face-centered cubic Ti by PBEsol => near-Fermi-level density of states (DOS, window half-width ≈ 0.2 eV) 1.653 states/eV per atom, mean Fermi speed 3.555 10⁵ m/s, Drude plasma energy ħω_p averaged over directions 6.034 eV, ρ0λ averaged over transport directions 5.258 10⁻¹⁶ Ω m², energy with respect to the hexagonal close-packed structure 56.48 meV per atom [experiment: Ti (P63/mmc): plasma energy 2.52 eV (Drude fit by eye to infrared optical constants)]
monoclinic Ni3CoSi8 (C2/m, no. 12), -1% (100) biaxial strain by PBEsol => volume 12.6 A^3/atom
Sr2NCl (R-3m), -2% biaxial strain in the (0001) plane by PBEsol => theoretical smallest direct gap 1.728 eV
SrPbHf2O6 (P4/mmm) by r²SCAN => theoretical density 8.931 g/cm^3, mean nearest-neighbour (NN) spacing 2.222 angstrom, lattice constant a 4.111 angstrom, cell parameter along the c axis 8.226 angstrom, mean bond length between the Hf site and its 6 nearest neighbours 2.056 angstrom
hcp Zn by PBEsol => lattice constant a 2.609 angstrom, cell parameter along the c axis 4.772 angstrom, theoretical density 7.718 g/cm^3, mean nearest-neighbour (NN) spacing 2.609 angstrom, minimum first-shell coordination distance d_min of Zn 2.609 angstrom, maximum first-shell Zn–neighbour separation r_max 2.822 angstrom [experiment: a = 2.665, c = 4.947 Å (293 K), density 7.14 g/cm³ (hcp, 293 K)]
TiBr3, sheet by HSEsol => maximum atom-resolved spin moment 0.846 μB
orthorhombic Ni4PtFeMn2 (Pmm2, no. 25), -3% (010) biaxial strain by PBEsol => maximum first-shell Fe–neighbour separation r_max 2.583 angstrom, relative change in the (010) interplanar spacing 3.513 %
zincblende AlAs by optB88-vdW => volume 23.5 A^3/atom [experiment: volume 22.67 Å³/atom (diffraction)]
trigonal CoRh (P3m1, no. 156) by PBE (remark: doubtful: it includes the strain energy of another functional's geometry) => ΔEf 0.07 eV atom⁻¹
La2FeScO6 (P4/mmm) by r²SCAN (remark: doubtful) => maximum atom-resolved spin moment 3.282 μB
WMoN2 (P-3m1), +2.4% biaxial strain in the (0001) plane by PBE => near-Fermi-level density of states (DOS, window half-width ≈ 0.2 eV) 0.444 states/eV per atom, mean Fermi speed 7.141 10⁵ m/s
tetragonal ordered Mg0.25Cd0.5Zn0.25Se (I-4, no. 82), +1.2% (001) biaxial strain by HSE06@PBE => theoretical VBM–CBM gap 1.86 eV
rhombohedral Al5Ga2P2As5 (R3m, no. 160), -1.5% uniaxial strain parallel to [1-100] by PET-MAD-S 1.6 (machine-learned potential) => E_strain 1.724 meV per atom, axial stress under uniaxial loading (tensile positive) -1.658 GPa
monoclinic ordered PtPdGe0.5Si1.5 (Pm, no. 6) by r²SCAN => lattice constant a 5.626 angstrom, unit-cell edge length b 3.583 angstrom, cell parameter along the c axis 6.066 angstrom, theoretical density 10.32 g/cm^3, mean nearest-neighbour (NN) spacing 2.435 angstrom, lattice parameter β (conventional cell) 90.31 degrees
trigonal Al6P5N (P31m, no. 157), +1.2% (0001) biaxial strain by GFN1-xTB (tight binding) => E_strain 2.778 meV per atom, average of the two in-plane principal stresses (tension taken as positive) 1.813 GPa
cubic ordered Na0.75Li0.25Br (P-43m, no. 215) by PET-OMAD-S (machine-learned potential) => frequency of the lowest Γ-point optical mode (negative values denote imaginary frequencies) 31.01 cm^-1
rocksalt TiN, -1.5% uniaxial strain parallel to [001] by MEAM (force field) => volume 9.4 A^3/atom [experiment: unstrained TiN (Fm-3m): volume 9.51 Å³/atom (diffraction)]
Sb2Se2Te, 2D slab by r²SCAN => conduction-band effective mass 0.12 m0
GeBiSbSe4, 2D slab by PBE => IP 5.55 eV
orthorhombic ordered Ge0.0625Si0.9375 (Amm2, no. 38), (010) biaxial strain, ε∥ = +1.5%, ε⊥ = 0 by r²SCAN => mean nearest-neighbour (NN) spacing 2.374 angstrom, minimum first-shell coordination distance d_min of Ge 2.410 angstrom, maximum first-shell Ge–neighbour separation r_max 2.423 angstrom
tetragonal CoKF3 (P4/mmm, no. 123), -3% strain along the [100] axis, no transverse cell relaxation by HSEsol => magnetic moment per atom 0.00 Bohr magnetons per atom
15R-SiC (R3m), +0.75% biaxial strain in the (0001) plane by BLYP => theoretical VBM–CBM gap 2.21 eV [experiment: unstrained SiC (15R, R3m): band gap 2.99 eV]
Sn3GeSi2N8 (Imm2), +3.38% shear strain between [001] and [010] by mBJ => conduction-band effective mass 0.22 m0
hexagonal HfTiSi (P63/mmc, no. 194), +2.4% (0001) biaxial strain by PBE => volume 17.3 A^3/atom